First-principles data

## Au2GeSSe2 [Cmc21]
LDA results
theoretical lowest direct bandgap: 0.899 eV

## CdMg3SSeTe2 [Cm]
HSE06 results
average electron effective mass: 0.22 m0

## Fe2MgO3 [C2/m], under 4.5 GPa
HSE06 results
remark: not the ground state; doubtful
theoretical band gap Eg: 2.80 eV

## Ag2Ti [P4/nmm]
HISS results
minimum optical phonon frequency ω_min at the Γ point (imaginary modes negative): 58.69 cm-1

## C3Hf2NTa2 [Pmmm]
PET-OMAD-S (machine-learned potential) results
formation energy: -1.07 eV atom⁻¹

## As6BiPRu4 [Cm]
HSE06 results
atomic volume: 17.0 Å3/atom

## CdGe2O4Zn [Pm]
rSCAN results
remark: doubtful
average electron effective mass: 0.64 m0

## brookite (titania)
r2SCAN+SOC results
atomic volume: 10.7 Å3/atom
observed: volume = 10.72 Å³/atom (diffraction)